Computed values

crystal  symmetry  case  functional  V/N [Å³/atom]  experiment
ordered Mg0.25Zn0.75O  P3m1  under biaxial strain of -0.5% in the (0001) plane  rigid-ion Morse (force field)  11.7  -
NaLaRu2O6  Amm2  under biaxial strain of +3% in the (001) plane  DFT-PBE  12.3  -
PtCd2Zn  P4/mmm  [001] axis strained uniaxially by +1%  DFT-PBEsol  17.2  -
ScTaO4  P21  -  MACE-MPA-0 (machine-learned potential)  11.2  -
CdAl2HfO6  P-3m1  under biaxial strain of +3% in the (0001) plane  DFT-PBEsol  11.6  -
Co2PtNi9  P4/mmm  -  PET-OMat-S (machine-learned potential)  11.2  -
Pb2SiC  Cm  -  DFT-PBEsol  21.3  -
ScInAl2N4  P3m1  -1% biaxial strain in the (10-10) plane  DFT-PBEsol  12.5  -
TiV3O6  R3  -  DFT-PBEsol  9.7  -
Ge3Si  P-4m2  -3% biaxial strain in the (100) plane  DFT-PBEsol  21.2  -
Ti4CN3  Pm-3m  -  DFT-PBEsol  9.4  -
zinc-blende CdSe  -  -  Stillinger-Weber (force field)  27.7  CdSe (P63mc): volume 28.05 Å³/atom (diffraction)